rutile WO2 (P42/mnm), +0.5% biaxial strain in the (100) plane; r²SCAN; lattice parameter c: 2.699 Å; density: 10.72 g/cc; nearest-neighbor distance averaged over all atoms: 1.971 Å; shortest W–neighbor distance in the first coordination shell: 1.971 Å; maximum distance from W to its first-shell neighbors: 2.054 Å; ε_⊥ (normal to the (100) plane): -0.569 % [measured: unstrained WO2 (δ, P21/c): density = 10.82 g/cm³ (theoretical (X-ray) density)]
As2S2Se (R-3m), +1.5% biaxial strain in the (0001) plane; HSE06+D3; effective mass of electrons: 0.18 m_e
trigonal RuGe4 (P3_121, trigonal); SevenNet-0 (machine-learned potential); Voigt–Reuss–Hill shear modulus: 10.76 GPa; VRH Young's modulus: 31.09 GPa; elastic stiffness c11: 103.7 GPa; elastic stiffness c12: 82.29 GPa; elastic stiffness c13: 89.84 GPa; elastic stiffness c33: 117.3 GPa
tetragonal NpRh2Si2 (I4/mmm, tetragonal); HSE12; average DOS within approximately ±0.2 eV of the Fermi level: 0.272 states/eV per atom; spin polarisation near the Fermi level: 1.09 %; highest spin moment of any atom: 3.763 μ_B
orthorhombic SbGa2Al4P7 (Imm2, orthorhombic); PET-OMAD-S (machine-learned potential) (remark: without LO-TO splitting); top zone-centre optical mode: 460 cm⁻¹
monoclinic SeTe (C2/m, monoclinic), -2% biaxial strain parallel to (001); HSE06+D3(BJ); calculated band-gap energy: 0.0 eV [measured: unstrained Se0.5Te0.5 (alloy, P3121): optical gap = 0.75 eV (approximate, nominal composition, optical absorption)]
orthorhombic Ta5Ru (Cmmm, orthorhombic), +4.5% shear, axes [010] and [100]; DFT-LDA; average DOS within approximately ±0.2 eV of the Fermi level: 0.728 states/eV per atom
monoclinic Ta2Nb2C3 (C2/m, monoclinic); PET-MAD-S 1.6 (machine-learned potential); Voigt–Reuss–Hill shear modulus: 123.4 GPa; VRH Young's modulus: 312.8 GPa; ν_H: 0.267; polycrystalline longitudinal sound velocity: 5.928 km/s; polycrystalline transverse sound velocity: 3.341 km/s; θ_D^el: 476.5 K
tetragonal VWGe (P4/nmm, tetragonal); r²SCAN; density: 11.12 g/cc; nearest-neighbor distance averaged over all atoms: 2.532 Å; cell length a: 3.676 Å; lattice parameter c: 6.794 Å; average distance from the V site to its 5 nearest neighbors: 2.591 Å
tetragonal Tl4CdHgSi2Te8 (P-42m, tetragonal); SCAN; volume per atom: 32 Å3/atom
tetragonal Co2CuIn2 (I4/mmm, tetragonal); vdW-DF-cx+SOC (remark: doubtful); average DOS within approximately ±0.2 eV of the Fermi level: 0.895 states/eV per atom
monoclinic Zr3VMoC5 (Cm, monoclinic); r²SCAN; volume per atom: 12 Å3/atom
UAuSb2 (P4/nmm), +1% biaxial strain in the (001) plane; HSEsol; net spin moment: 0.0 μB/atom [measured: unstrained UAuSb2 (P4/nmm): saturation moment per atom = 0.2 μB (1.9 K, spontaneous magnetization)]
Mn4Co8Sn3Si (R-3m); PET-OMat-S (machine-learned potential); volume per atom: 13 Å3/atom
monoclinic Ba2Si3O8 (P2_1, monoclinic), -0.75% biaxial strain parallel to (001); r2SCAN+D3(BJ)-ATM (remark: without LO-TO splitting); top zone-centre optical mode: 1168 cm⁻¹
B11 TiAu, +0.8% strain applied along the [001] axis; HSE; calculated band-gap energy: 0.0 eV